Calculated properties

Hf₂TiSiC₄ (P3m1, No. 156) (P3m1 ordering, 10% unlike pairs) was studied in HSE06, where its volume per atom equals 13.7 A^3/atom. RuRh₈ (I4/mmm, No. 139) was studied in PBEsol, where its volume per atom equals 13.5 A^3/atom. Within HSE06, Zr3Se (Cmcm) is found to have a volume per atom of 20.6 A^3/atom. Sc2SeTe2 (R3m) (-2.4% biaxial strain in the (0001) plane) was studied in rev-vdW-DF2, where its volume per atom equals 26.5 A^3/atom. table salt (NaCl) was studied in r2SCAN, where its volume per atom equals 21.7 A^3/atom. Experiment gives it a volume of 22.19 Å³/atom (diffraction). SrOsF₆ (R3̄m, No. 166) was studied in r2SCAN, where its volume per atom equals 13.4 A^3/atom. Within MACE-MPA-0 (machine-learned potential), Mg₄CdZnS₆ (P2/m, No. 10) is found to have a volume per atom of 18.1 A^3/atom. AlB2-type tantalum diboride (P6/mmm, No. 191) was studied in rev-vdW-DF2, where its volume per atom equals 9.1 A^3/atom. Measurements on it find a volume of 8.98 Å³/atom (diffraction). Within HSE06+D3, C₁₀H₄F₂O₂Te (Pnma, No. 62) is found to have a volume per atom of 12.5 A^3/atom. CaZrSeO₆ (P312, No. 149) ((112̄0) in-plane biaxial strain of -0.8%) was studied in PET-OMAD-S+D3(BJ) (machine-learned potential), where its volume per atom equals 12.4 A^3/atom. C₁₁H₇N (P2₁, No. 4) (at p = 6 GPa) was studied in SevenNet-l3i5+D3(BJ) (machine-learned potential), where its volume per atom equals 7.4 A^3/atom. Experimentally, C11H7N (P21) at ambient pressure has a volume of 10.20 Å³/atom (100 K, diffraction). CuCd₂InSe₄ (Cm, No. 8) was studied in PBEsol, where its volume per atom equals 25.9 A^3/atom. NiCuAl2 (Imm2) (+2% biaxial strain in the (001) plane) was studied in r2SCAN, where its volume per atom equals 13.0 A^3/atom. Within HSE06, AgZnIn2 (R-3m) is found to have a volume per atom of 20.9 A^3/atom. Ga2Al3PAs4 (Imm2) was studied in PBEsol, where its volume per atom equals 22.3 A^3/atom. Within r2SCAN+D3(BJ), C₁₀H₁₀F₆ClN₂P (C2/m, No. 12) is found to have a volume per atom of 11.3 A^3/atom. Within r2SCAN+rVV10, Sr₄IrAg₃ (R3̄m, No. 166) is found to have a volume per atom of 26.9 A^3/atom. HfTi₂Zn₂Al₂ (C2/m, No. 12) ((001) in-plane biaxial strain of +2.25%) was studied in PET-MAD-S 1.6 (machine-learned potential), where its volume per atom equals 16.7 A^3/atom. Within r2SCAN+D3(BJ), chlorine azide (N₃Cl) (Cmc2₁, No. 36) (at p = 2 GPa) is found to have a volume per atom of 14.7 A^3/atom. ordered Ag₅Te₂Se₀.₅S₀.₅ (C2, No. 5) (at p = 6 GPa) was studied in r2SCAN, where its volume per atom equals 22.4 A^3/atom. Sc₃CoPt₂ (P4/mmm, No. 123) was studied in MACE-MPA-0 (machine-learned potential), where its volume per atom equals 17.0 A^3/atom. W₂Ru₇Co (P3m1, No. 156) was studied in HSEsol, where its volume per atom equals 13.4 A^3/atom. Within PET-OMat-S (machine-learned potential), Cs₂WI₆ (Fm3̄m, No. 225) is found to have a volume per atom of 46.2 A^3/atom. Within PET-OMat-S (machine-learned potential), FePd₂PtNi₄ (Pmmm, No. 47) is found to have a volume per atom of 12.8 A^3/atom. Within r2SCAN+D3(BJ), C14H12N2Se4 (P-1) (at 2 GPa) is found to have a volume per atom of 10.6 A^3/atom. Within r2SCAN+D3(BJ)-ATM, β-MoB (Cmcm) (-1.6% uniaxial strain along [010]) is found to have a volume per atom of 10.2 A^3/atom. Measurements on unstrained MoB (I41/amd) find a volume of 10.23 Å³/atom (diffraction). Sr₄AuHg₃ (Pmm2, No. 25) was studied in vdW-DF2, where its volume per atom equals 33.7 A^3/atom. Within PET-OMAD-S+D3(BJ) (machine-learned potential), ScZnGaO4 (R3m) (+1.2% biaxial strain in the (0001) plane) is found to have a volume per atom of 11.2 A^3/atom. Within r2SCAN, ordered Ga₀.₁₂₅Al₀.₈₇₅As (Pmm2, No. 25) is found to have a volume per atom of 22.9 A^3/atom. Sr₄Te₃ (R3̄m, No. 166) was studied in MACE-MPA-0+D3(BJ) (machine-learned potential), where its volume per atom equals 40.1 A^3/atom. Within PET-OMat-S (machine-learned potential), Cu3SbTe4 (Fmm2) (I-42m order) is found to have a volume per atom of 28.6 A^3/atom. Hf3SSe3Te2 (Cm) (+0.8% biaxial strain in the (100) plane) was studied in rev-vdW-DF2, where its volume per atom equals 26.5 A^3/atom.